orthorhombic GaLaPd4 (Cmmm) by DFT-LDA => density of electronic states g(E) within roughly 0.2 eV on either side of the Fermi level 0.307 states/eV per atom
orthorhombic AuCuPdSn (Ama2) by r2SCAN meta-GGA => average volume per atom 16.4 Å³/atom
trigonal Cd5MgSe4Te2 (P3m1), uniaxial [11-20] strain of +0.8% by HSE06 hybrid DFT => calculated minimum direct band gap 1.046 eV, E_strain 0.226 meV atom⁻¹, axial stress under uniaxial loading (tensile positive) 0.348 GPa
tetragonal CaCu2S4V (I-42m), under 3 GPa pressure by HSE06 hybrid DFT => maximum site-projected spin moment 1.093 μB
trigonal Nb2W7 (P-3m1) by DFT (PBEsol) => average volume per atom 16.0 Å³/atom
Hf3Ga3Al2 (Pmmm) by r2SCAN meta-GGA => density of electronic states g(E) within roughly 0.2 eV on either side of the Fermi level 0.424 states/eV per atom, Hill shear modulus 72.97 GPa, Hill Young's modulus E_H 180.2 GPa, Hill-averaged Poisson ratio 0.235, longitudinal acoustic velocity (polycrystalline average) 4.733 km/s, shear sound speed (polycrystalline) 2.786 km/s
Rh, under biaxial strain of -1% in the (110) plane by DFT-LDA => density of electronic states g(E) within roughly 0.2 eV on either side of the Fermi level 1.293 states/eV per atom, mean carrier speed at the Fermi energy 6.171 10⁵ m/s
LuTaSe4 (P2/c), at 0.5 GPa by HSE06 hybrid DFT => calculated band gap E_g 1.15 eV
BiInOS2 (P4/nmm) by r2SCAN+D3(BJ) => CBM effective mass 0.36 m₀
trigonal Mo3S7SeTa (P3m1) by rVV10 => average volume per atom 19.2 Å³/atom
tetragonal PbSn2Te4Zn (P4mm), under 8 GPa pressure by MS-B86bl => density of electronic states g(E) within roughly 0.2 eV on either side of the Fermi level 0.235 states/eV per atom
orthorhombic CClN (Pmmn), under 3 GPa pressure by mBEEF => calculated minimum direct band gap 6.468 eV
monoclinic ordered Ba0.5Sr0.5Bi2O6 (C2/m), under biaxial strain of -0.8% in the (001) plane by HSE06 hybrid DFT => calculated band gap E_g 2.71 eV
LaNi2In (R-3m) by RPA@r2SCAN => energy per atom referenced to the Pmma structure 68.37 meV atom⁻¹
C4H20B4I2N2O6 (P-1), at 3 GPa by rVV10 (remark: doubtful) => direction-averaged hole mass m_h (harmonic mean) 7.326 m₀
Mn2O3 (R-3) by HSEsol => maximum site-projected spin moment 3.517 μB; vs measured: Mn2O3 (Pbca): ordered moment = 3.1 μB (for Mn, 2 K, neutron powder diffraction)
monoclinic Co6Cu2IrRu6 (Cm), uniaxial [001] strain of -1.6% by r2SCAN meta-GGA (remark: not the ground state) => largest Co–ligand distance in the first coordination shell 2.644 Å, mean strain normal to the load axis 0.369 %
Sc5AsTe4 (Immm) by HSE06 hybrid DFT => formation energy per atom -1.33 eV atom⁻¹
tetragonal CoPd4Zn (P4/mmm), under 3 GPa pressure by DFT-LDA => net magnetization 0.44 μB/atom
Ca3Zn2Ga (P-3m1), +0.5% biaxial strain in the (10-10) plane by r2SCAN meta-GGA => density of electronic states g(E) within roughly 0.4 eV on either side of the Fermi level 0.535 states/eV per atom, E_strain 0.156 meV atom⁻¹, average of the two in-plane principal stresses (tension taken as positive) 0.393 GPa
BeZnSe2 (Cm) by PET-OMat-S (machine-learned potential) => average volume per atom 20.3 Å³/atom
orthorhombic ordered Sr0.5Ca0.5La2O4 (Amm2) by HSE06 hybrid DFT => calculated band gap E_g 4.08 eV
cubic H6PdRb2 (Fm-3m), under biaxial strain of -1% in the (001) plane by vdW-DF-C09 => calculated band gap E_g 3.71 eV
CrAsSiO (Pmmn), spins parallel by DFT (PBEsol) => spin polarization near E_F 4.59 %, maximum site-projected spin moment 3.413 μB
tetragonal AlCrGa2Rh4 (P4/mmm) by PBEsol+DMFT => maximum dynamically screened moment of a d shell in the paramagnetic state 3.571 μB, largest equal-time local magnetic moment of any d shell 3.782 μB
alpha-GeS by DFT-LDA (remark: doubtful) => CBM effective mass 0.28 m₀
In3Ba2SrAsSb2 (Amm2) by PET-OMat-S (machine-learned potential) (remark: doubtful: it relaxed to a cell whose proportions differ from the given one's by over 8%) => average volume per atom 33.5 Å³/atom
trigonal CuF6Sb (P3m1) by SevenNet-0 (machine-learned potential) => formation energy per atom -1.96 eV atom⁻¹
hexagonal Co3Nb4 (P6/mmm) by SOGGA => average volume per atom 14.0 Å³/atom
KTl3I4 (Cmmm) by r2SCAN meta-GGA => Hill shear modulus 6.31 GPa, Hill Young's modulus E_H 16.62 GPa, Hill-averaged Poisson ratio 0.317, longitudinal acoustic velocity (polycrystalline average) 2.077 km/s, shear sound speed (polycrystalline) 1.075 km/s
hexagonal Cd3Ga3Ge2Pt (P-62m) by r2SCAN meta-GGA => density 8.576 g/cm³, a-axis lattice constant 6.979 Å, c lattice constant 4.071 Å
rhombohedral ordered RhSbSe0.25S0.75 (R3) by SevenNet-0 (machine-learned potential) => average volume per atom 19.3 Å³/atom